First-principles data

tetragonal YSc₂InP (space group P4/mmm) by PBEsol → near-Fermi-level density of states (DOS, window half-width ≈ 0.2 eV) 0.444 states/eV per atom
tetragonal Mg₅AgIn (space group P4/mmm) by r2SCAN → near-Fermi-level density of states (DOS, window half-width ≈ 0.2 eV) 0.299 states/eV per atom
tetragonal CoNi₃Cu₄ (space group P4mm) by r2SCAN → near-Fermi-level density of states (DOS, window half-width ≈ 0.2 eV) 0.531 states/eV per atom, near-E_F spin polarization -42.98 %, max. atomic spin moment m_s 1.969 Bohr magnetons
Cd8GaSi (space group P1), on the lattice of In8GaSi by PBEsol → near-Fermi-level density of states (DOS, window half-width ≈ 0.2 eV) 0.389 states/eV per atom
tetragonal YRh₂GaGe (space group P4/nmm) by HSE06 → near-Fermi-level density of states (DOS, window half-width ≈ 0.2 eV) 0.470 states/eV per atom
monoclinic Hf₄N₃ (space group C2/m), (001) biaxial strain, ε = -1% by r2SCAN → near-Fermi-level density of states (DOS, window half-width ≈ 0.2 eV) 0.341 states/eV per atom, total energy per atom referenced to zero strain 3.581 meV/atom, ⟨σ_∥⟩ (tension positive) -4.324 GPa
Sc2AgCu2 (space group I4/mmm) by SOGGA → near-Fermi-level density of states (DOS, window half-width ≈ 0.2 eV) 0.598 states/eV per atom
orthorhombic Ta₄Au (space group Fmmm), (001) biaxial strain, ε = +0.8% by optB88-vdW → near-Fermi-level density of states (DOS, window half-width ≈ 0.2 eV) 0.948 states/eV per atom
LuAu2 (space group P6/mmm), +2.4% uniaxial strain along [0001] by HSE06 → near-Fermi-level density of states (DOS, window half-width ≈ 0.2 eV) 0.491 states/eV per atom, average Fermi velocity 7.178 10⁵ m/s
tetragonal Ti₃PtAu₂ (space group P4/mmm), in the Sc₃PtAu₂ lattice by HSE06 → near-Fermi-level density of states (DOS, window half-width ≈ 0.2 eV) 1.012 states/eV per atom
rhombohedral Sc₄PdNi₃ (space group R3̄m), (0001) biaxial strain, ε = -3% by HSE06 → near-Fermi-level density of states (DOS, window half-width ≈ 0.2 eV) 0.483 states/eV per atom
monoclinic TiPtGe (space group P2₁/m), in the VPtGe lattice by LDA → near-Fermi-level density of states (DOS, window half-width ≈ 0.2 eV) 0.608 states/eV per atom
Ir2CuAl4 (space group R-3m) by rMS-RPBEl → near-Fermi-level density of states (DOS, window half-width ≈ 0.2 eV) 0.255 states/eV per atom
hexagonal SnTe₂ (space group P6₃mc), (0001) biaxial strain, ε = -2% by SCAN → near-Fermi-level density of states (DOS, window half-width ≈ 0.2 eV) 0.403 states/eV per atom
ZrAl3-type MnPd₃, +2% biaxial (100) strain at constant perpendicular cell length by r2SCAN → near-Fermi-level density of states (DOS, window half-width ≈ 0.2 eV) 0.726 states/eV per atom, near-E_F spin polarization -31.56 %, max. atomic spin moment m_s 4.228 Bohr magnetons, total energy per atom referenced to zero strain 12.19 meV/atom, ⟨σ_∥⟩ (tension positive) 6.107 GPa; vs observed: unstrained MnPd3 (long-period Cu3Au-type superlattice, I4/mmm): ordered moment = 4.1 μB (powder, for Mn, neutron diffraction)
tetragonal NbAl₄ (space group I4/m) by WC → near-Fermi-level density of states (DOS, window half-width ≈ 0.2 eV) 0.546 states/eV per atom
monoclinic TiWAl₆ (space group C2/m) by r2SCAN → near-Fermi-level density of states (DOS, window half-width ≈ 0.2 eV) 0.189 states/eV per atom
tetragonal Sr₂Pd₂GeSi (space group P4mm) by HSE06 → near-Fermi-level density of states (DOS, window half-width ≈ 0.2 eV) 0.534 states/eV per atom
monoclinic La₂Ir₅PtCd (space group Cm), at a pressure of 20 GPa by vdW-DF-cx → near-Fermi-level density of states (DOS, window half-width ≈ 0.2 eV) 0.876 states/eV per atom
Pb2ZnSnTe4 (space group P2/m), on the lattice of Pb2CdSnTe4 by PBEsol → near-Fermi-level density of states (DOS, window half-width ≈ 0.2 eV) 0.169 states/eV per atom
orthorhombic La₂Pt₃Ag₃ (space group Amm2) by r2SCAN+rVV10 → near-Fermi-level density of states (DOS, window half-width ≈ 0.2 eV) 0.459 states/eV per atom
Cu3CS4 (space group I-42m), +1% uniaxial strain along [001], other dimensions held by HISS (remark: doubtful: the average over energy may be far from the value at the Fermi level itself, and can even change the other way) → near-Fermi-level density of states (DOS, window half-width ≈ 0.2 eV) 0.548 states/eV per atom
NiAl (space group R-3m) by r2SCAN → near-Fermi-level density of states (DOS, window half-width ≈ 0.2 eV) 0.382 states/eV per atom, average Fermi velocity 6.492 10⁵ m/s, isotropic shear modulus μ (Hill approximation) 69.81 GPa, Young's modulus E in the Hill approximation 182.9 GPa, elastic stiffness c11 253.9 GPa, elastic stiffness c12 109.6 GPa; vs observed: NiAl (Pm-3m): shear modulus = 76 GPa, Young's modulus = 183.1 GPa (ultrasonic pulse-echo)
trigonal In₃Ag₂Co₂Sb₃ (space group P3m1), at a pressure of 2 GPa by OFR2 → near-Fermi-level density of states (DOS, window half-width ≈ 0.2 eV) 0.509 states/eV per atom
tetragonal CaCu₂As₂ (space group P4/nmm) by vdW-DF3-opt2 → near-Fermi-level density of states (DOS, window half-width ≈ 0.2 eV) 0.275 states/eV per atom
trigonal SrRu₂Se₆ (space group P3̄1m) by vdW-DF3-opt1 → near-Fermi-level density of states (DOS, window half-width ≈ 0.2 eV) 0.374 states/eV per atom
monoclinic TaNb₂W₃Al₂ (space group C2) by AM05 → near-Fermi-level density of states (DOS, window half-width ≈ 0.2 eV) 0.989 states/eV per atom
1T-TaS2 (space group P-3m1) by rev-vdW-DF2 → near-Fermi-level density of states (DOS, window half-width ≈ 0.2 eV) 0.493 states/eV per atom, average Fermi velocity 5.331 10⁵ m/s, isotropic shear modulus μ (Hill approximation) 36.53 GPa, Young's modulus E in the Hill approximation 87.84 GPa, elastic stiffness c11 176.1 GPa, elastic stiffness c12 32.56 GPa
TaMoSi (space group P-62m) by r2SCAN+SOC → near-Fermi-level density of states (DOS, window half-width ≈ 0.2 eV) 0.328 states/eV per atom
tetragonal La₂Ni₄ZnGa₃ (space group P4̄m2), +2.4% uniaxial deformation along [110], cell otherwise fixed by PBEsol → near-Fermi-level density of states (DOS, window half-width ≈ 0.2 eV) 0.792 states/eV per atom, uniaxial stress σ (positive in tension) 2.550 GPa
hexagonal Mg₂CoSn (space group P6₃/mmc) by PBEsol → near-Fermi-level density of states (DOS, window half-width ≈ 0.2 eV) 0.571 states/eV per atom
Sr4Ag3Ga (space group Pmm2) by HISS → near-Fermi-level density of states (DOS, window half-width ≈ 0.2 eV) 0.598 states/eV per atom